{"formula": "orthorhombic SnNiFe5Ge", "sg": "Amm2", "xc": "PET-OMat-S (machine-learned potential)", "bulk modulus B [GPa]": 118}
{"formula": "6H-ZnS", "lab value": "ZnS (16-layer polytype, P63mc): volume 19.78 Å³/atom (diffraction)", "xc": "PBEsol", "cell volume per atom [Å^3/atom]": 19.2}
{"formula": "orthorhombic Ni5Pt4Fe2Mn", "sg": "Pmm2", "case": "(100) plane strained biaxially by +1%", "xc": "LDA", "computed Eg [eV]": 0.00}
{"formula": "orthorhombic OsPAs", "sg": "Pmn21", "case": "6 GPa", "xc": "PBEsol", "cell volume per atom [Å^3/atom]": 15.2}
{"formula": "orthorhombic Cs2TeSe2", "sg": "Cmc21", "case": "-0.8% [010] uniaxial strain", "xc": "PBE", "electron effective mass m* [m₀]": 0.52}
{"formula": "CuAu-ordered GaSb0.5As0.5", "sg": "P-4m2", "case": "(110) plane strained biaxially by -1.6%", "xc": "MACE-MPA-0 (machine-learned potential)", "remark": "without LO-TO splitting", "top zone-centre optical mode [cm-1]": 230}
{"formula": "monoclinic ordered Sc0.125In0.875N", "sg": "C2/m", "xc": "PET-OMat-S (machine-learned potential)", "ΔHf [eV atom⁻¹]": -0.01}
{"formula": "monoclinic VPbCuF7", "sg": "C2", "xc": "PBE+U", "magnetic moment [Bohr magnetons per atom]": 0.30}
{"formula": "cubic NiO2", "sg": "Fd-3m", "xc": "LDA+U", "cell volume per atom [Å^3/atom]": 9.1}
{"formula": "cubic FeBaO3", "sg": "Pm-3m", "case": "ferromagnetic (001) planes stacked antiferromagnetically", "lab value": "FeBaO3 (cubic perovskite, Pm-3m): saturation moment per atom 0.7 μB (powder, in a saturating field, magnetisation)", "xc": "PBE", "magnetic moment [Bohr magnetons per atom]": 0.00}
{"formula": "Nb2AsP", "sg": "Imm2", "case": "-1% biaxial strain in the (001) plane", "xc": "PBE", "longest center-to-vertex distance in the Nb coordination polyhedron [Å]": 2.627, "out-of-plane strain ε⊥ for the (001) orientation [%]": 1.001}
{"formula": "Sr2ZrTiO6", "sg": "Fm-3m", "xc": "r2SCAN", "ΔHf [eV atom⁻¹]": -3.55}
{"formula": "monoclinic Nb4Ta2HfN7", "sg": "Cm", "xc": "PET-MAD-S 1.6 (machine-learned potential)", "bulk modulus B [GPa]": 258}
{"formula": "tetragonal Ca2RbAsSe", "sg": "I-4m2", "xc": "r2SCAN", "ΔHf [eV atom⁻¹]": -1.25}
{"formula": "SnTiSe4", "case": "2D sheet, biaxial in-plane strain ε = +3.2%", "xc": "r²SCAN+SOC", "remark": "doubtful", "N(E) within ~0.2 eV of EF [states/eV per atom]": 0.200}
{"formula": "rhombohedral KSbO2", "sg": "R-3m", "xc": "MACE-MPA-0 (machine-learned potential)", "remark": "without LO-TO splitting", "top zone-centre optical mode [cm-1]": 319}